DFT results

- TiS2 [R-3m]: an independent-particle absorption spectrum (r²SCAN+D4, shifted to HSE06's gap) (remark: by direct transitions alone, 0.48 eV above the indirect gap) threshold energy hν for an absorption coefficient of 1 per micron 1.16 eV
- LiBa2CuTe4 [P-4m2, #115]: r²SCAN, for the best-conducting or the mean polarisation first plasmon energy Ep (best-conducting or mean polarisation) 1.88 eV
- LiLaZn2I [R-3m, #166]: the learned potential PET-MAD, at its own relaxed structure and not DFT's equilibrium volume predicted by a machine-learned interatomic potential 23.71 Å³ per atom, E_f (MLIP energies, MLIP-relaxed geometries) -0.749 eV per atom, formation energy with respect to competing phases, with relaxations and energies from the same ML interatomic potential 60 meV per atom
- HgF·H2O [Cmmm, #65]: the Bethe-Salpeter equation (on r²SCAN's bands) Eb^BSE (lowest singlet exciton) 1.048 eV, energy separation from S1 to the first bright excitonic state 0.000 meV, E(first non-dark singlet) − E(S1) 0.000 meV, total oscillator strength density of the lowest-lying bright exciton 4.83 per nm³, f_osc (first bright exciton, optimal polarization) 14.5 per nm³, singlet–triplet energy gap ΔEST 695.3 meV
- LiF [P4/mmm]: r2SCAN meta-GGA volume per atom 12.6 Å³ per atom [measured: LiF (Fm-3m): volume 8.17 Å³/atom (diffraction)]
- KNa2BP2 [Pnnm, #58]: r²SCAN+rVV10 D_calc 1.74 g/cm^3, ΔE vs. competing phases 32 meV per atom, atomization energy per atom 3.23 eV per atom
- ScZr3Ni2 [Cmcm, #63]: r2SCAN meta-GGA net magnetic moment μ 0.00 μB per atom
- NaRaP [P6_3/mmc, #194]: r2SCAN meta-GGA electronic contribution to the dielectric constant 7.57
- Th3C2As [P-3m1, #164], compare: mixture: DFT (PBEsol) band gap calculated with the PBEsol functional 0.00 eV
- Na2MgSnS4 [I-4, #82]: r2SCAN meta-GGA ion-clamped dielectric constant (r²SCAN) 3.96
- LaPdH3 [Pm-3m, #221]: r2SCAN meta-GGA lowest principal value of ρe-ph at 300 K from the r2SCAN functional 58.26 μΩ cm, r2SCAN electrical resistivity anisotropy ratio (max/min) 1, ρph(77 K) from Ziman's formula with r2SCAN 9.92 μΩ cm, relative temperature coefficient of the electron-phonon resistivity, d(ln ρ)/dT, at 300 K 0.441 % per K, τ_Drude (300 K, r2SCAN) 12.2 fs, plasma energy ħω_p (r2SCAN) 2.62 eV
- Ti2MoSn [Cmcm, #63]: r2SCAN meta-GGA N(EF) 0.35 per eV per atom
- Li2Ba3CuAs3 [P3m1, #156]: r2SCAN meta-GGA volume per atom 26.4 Å³ per atom
- ZnGa2Se4 [Pmm2, #25]: G0W0@r²SCAN (with r²SCAN's spin-orbit coupling added) calculated minimum direct band gap (G0W0+SOC) 1.67 eV, smallest vertical gap minus band gap by single-shot GW including spin-orbit effects 0.02 eV
- BiGaCl4 [Cm, #8]: r2SCAN meta-GGA ν_NQR of the highest-frequency ²⁰⁹Bi line 184.2 MHz
- Rb2ScInO4 [Pmma, #51]: r2SCAN meta-GGA volume per atom 15.1 Å³ per atom
- IBr2Cl [Pmma, #51]: HSE06 hybrid DFT calculated minimum direct band gap 2.05 eV
- LiAgO2 [Pnma, #62]: r2SCAN meta-GGA calculated bandgap energy 0.83 eV
- ScC2O3 [P-1, #2]: r²SCAN+rVV10 (remark: without LO-TO splitting) top zone-centre optical mode 1833 cm^-1
- YBeBO4 [I-4, #82]: r2SCAN meta-GGA volume per atom 9.6 Å³ per atom
- SnO(CO3) [Amm2, #38]: r²SCAN+rVV10 formation energy -1.33 eV per atom
- Cs2LiLaI6 [I4/m, #87]: r²SCAN+rVV10 net magnetic moment μ 0.00 μB per atom
- ZrCu2Zn [Fm-3m, #225]: anisotropic Eliashberg theory in PBEsol superconducting critical temperature Tc (anisotropic Migdal–Eliashberg) 0.0 K
- Na2LiPO4 [I-42m, #121]: r²SCAN+rVV10 D_calc 2.56 g/cm^3, atomization energy per atom 4.74 eV per atom
- PbLa2Se4 [I-42d]: r2SCAN meta-GGA electronic contribution to the dielectric constant 9.71
- defect stannite CdIn2Te4: r²SCAN+rVV10 wavenumber of the lowest optical phonon at the Γ point 44 cm^-1, maximum vibrational wavenumber 193 cm^-1
- B2S3 [P6_3/mcm, #193]: r2SCAN meta-GGA net magnetic moment μ 0.00 μB per atom
- ZnIn2Te4 [I-42m, #121]: r²SCAN+rVV10 formation energy -0.47 eV per atom
- YNiP [I4_1md, #109]: r2SCAN meta-GGA net magnetic moment μ 0.00 μB per atom
- CsClF [I4/mmm, #139]: r2SCAN meta-GGA εs 9.3
- LaZn3Al [I-4m2]: r2SCAN meta-GGA net magnetic moment μ 0.00 μB per atom
- ZrTi2Ga4 [I4/mmm, #139]: isotropic Eliashberg theory in r²SCAN superconducting Tc within the isotropic approximation to Eliashberg theory 0.6 K